DFT results

According to PET-OMat-S (machine-learned potential), orthorhombic Sr₃Si₂SnGe (space group Imm2) (remark: without LO-TO splitting) has a highest zone-center phonon frequency of 367 cm⁻¹. According to MACE-MPA-0 (machine-learned potential), orthorhombic Al₃Co₃TiTa (space group Pmm2) (remark: without LO-TO splitting) has a highest zone-center phonon frequency of 377 cm⁻¹. At the r²SCAN level, cubic InFe₄Ti (space group F-43m) (remark: doubtful; without LO-TO splitting) shows a highest zone-center phonon frequency of 320 cm⁻¹. At the SevenNet-l3i5 (machine-learned potential) level, BaNiSnGe2 (space group I4mm) (remark: without LO-TO splitting) shows a highest zone-center phonon frequency of 177 cm⁻¹. At the PET-OMat-S (machine-learned potential) level, matlockite-type BaFCl (constrained to the BaFBr lattice) (remark: without LO-TO splitting) shows a highest zone-center phonon frequency of 249 cm⁻¹. At the MACE-MPA-0 (machine-learned potential) level, tetragonal Al₂Rh₄FeMg (space group P4/mmm) (remark: without LO-TO splitting) shows a highest zone-center phonon frequency of 338 cm⁻¹. At the rVV10 level, triclinic C₇H₉NO₂S (space group P1) (at 2 GPa) (remark: doubtful: the cell isn't fully relaxed; without LO-TO splitting) shows a highest zone-center phonon frequency of 3399 cm⁻¹. At the PET-MAD-S 1.6+D3(BJ) (machine-learned potential) level, tetragonal HgLiPS₄ (space group I-4) (remark: without LO-TO splitting) shows a highest zone-center phonon frequency of 535 cm⁻¹. At the GGA-PBEsol level, trigonal In₆N₅As (space group P31m) (remark: without LO-TO splitting) shows a highest zone-center phonon frequency of 554 cm⁻¹. At the optB88-vdW level, hexagonal AlNiLa (space group P-6m2) (remark: without LO-TO splitting) shows a highest zone-center phonon frequency of 288 cm⁻¹. At the rVV10 level, orthorhombic RhC₄N₂H₄Br₂ (space group Cmmm) (remark: without LO-TO splitting) shows a highest zone-center phonon frequency of 3178 cm⁻¹. According to SevenNet-0 (machine-learned potential), rhombohedral Ti₂MgC (space group R3m) (remark: without LO-TO splitting) has a highest zone-center phonon frequency of 503 cm⁻¹. At the r²SCAN level, hcp Ni (space group P6₃/mmc) (-3% biaxial (10-10) strain at constant perpendicular cell length) (remark: without LO-TO splitting) shows a highest zone-center phonon frequency of 332 cm⁻¹. According to GGA-PBEsol, hexagonal NbNaO₂ (space group P-6m2) (remark: without LO-TO splitting) has a highest zone-center phonon frequency of 630 cm⁻¹. According to MACE-MPA-0 (machine-learned potential), tetragonal Ag₄FeHf₅ (space group P4/mmm) (remark: without LO-TO splitting) has a highest zone-center phonon frequency of 144 cm⁻¹. At the Stillinger-Weber (force field) level, orthorhombic ordered Hg₀.₇₅Zn₀.₂₅Se₀.₇₅Te₀.₂₅ (space group Pmm2) (remark: without LO-TO splitting) shows a highest zone-center phonon frequency of 299 cm⁻¹. At the MACE-MPA-0 (machine-learned potential) level, Li2YAsO4 (space group P2/m) (remark: without LO-TO splitting) shows a highest zone-center phonon frequency of 497 cm⁻¹. At the HSE level, tetragonal Al₂InMn (space group I4/mmm) (remark: doubtful; without LO-TO splitting) shows a highest zone-center phonon frequency of 235 cm⁻¹. According to PET-OMat-S (machine-learned potential), rhombohedral TiGaInScO₆ (space group R3) (remark: without LO-TO splitting) has a highest zone-center phonon frequency of 561 cm⁻¹. At the r²SCAN level, NbCr4Al3 (space group P4/mmm) (remark: without LO-TO splitting) shows a highest zone-center phonon frequency of 321 cm⁻¹. According to HSE, C15 LaNi2 (space group Fd-3m) (remark: without LO-TO splitting) has a highest zone-center phonon frequency of 221 cm⁻¹. At the GGA-PBEsol level, HgFeRh4Al2 (space group P4/mmm) (remark: without LO-TO splitting) shows a highest zone-center phonon frequency of 324 cm⁻¹. According to MACE-MPA-0 (machine-learned potential), orthorhombic Pd₃Co₃Fe (space group Imm2) (remark: without LO-TO splitting) has a highest zone-center phonon frequency of 217 cm⁻¹. According to GGA-PBEsol, orthorhombic SnAlLaCa (space group Amm2) (remark: without LO-TO splitting) has a highest zone-center phonon frequency of 250 cm⁻¹. According to GGA-PBEsol, tetragonal ordered ZnSe₀.₅Te₀.₅ (space group P-4m2) (remark: without LO-TO splitting) has a highest zone-center phonon frequency of 195 cm⁻¹. According to r²SCAN, CuPt-ordered Ga2PAs (space group R3m) (at 0.5 GPa) (remark: without LO-TO splitting) has a highest zone-center phonon frequency of 360 cm⁻¹. According to EAM (force field), Co2Pb3 (space group P-3m1) (remark: doubtful: it relaxed to a cell whose proportions differ from the given one's by over 8%; without LO-TO splitting) has a highest zone-center phonon frequency of 147 cm⁻¹. At the r²SCAN level, orthorhombic FeS₂ (remark: without LO-TO splitting) shows a highest zone-center phonon frequency of 457 cm⁻¹. When it is measured, the highest zone-centre phonon is 455 cm⁻¹ (Raman scattering). At the PET-OMAD-S (machine-learned potential) level, trigonal Zn₂HgS₂Te (space group P3m1) (remark: without LO-TO splitting) shows a highest zone-center phonon frequency of 324 cm⁻¹. According to GGA-PBEsol, tetragonal Mg₂CdHf (space group P4/mmm) (remark: without LO-TO splitting) has a highest zone-center phonon frequency of 280 cm⁻¹. At the LDA level, cubic RhTlCs₂Cl₆ (space group Fm-3m) (remark: without LO-TO splitting) shows a highest zone-center phonon frequency of 320 cm⁻¹. According to MACE-MPA-0 (machine-learned potential), monoclinic Zn₃Ni₂Hf₂ (space group C2/m) (remark: without LO-TO splitting) has a highest zone-center phonon frequency of 238 cm⁻¹.